First-principles data

cubic barium difluoride, at 10 gigapascals by PBEsol+D3(BJ) → volume per atom 17 Å^3/atom; vs experiment: BaF2 (Fm-3m) at ambient pressure: volume 19.86 Å³/atom (diffraction)
Pd5 Sr1 (space group P6/mmm, hexagonal) by PET-OMAD-S (machine-learned potential) → G_Hill 54.35 GPa, Young's modulus (Voigt–Reuss–Hill average) 142.5 GPa, C11 179.1 GPa, C12 82.89 GPa, C13 95.65 GPa, C33 239.8 GPa
Al2 As2 In1 P1 (space group I-4m2, tetragonal) by GFN1-xTB (tight binding) → lowest ω_opt(Γ) (< 0 if imaginary) 25.58 cm^-1
fcc copper, at 3 gigapascals by MEAM (force field) → volume per atom 12 Å^3/atom; vs experiment: Cu (Fm-3m) at ambient pressure: volume 11.81 Å³/atom (diffraction)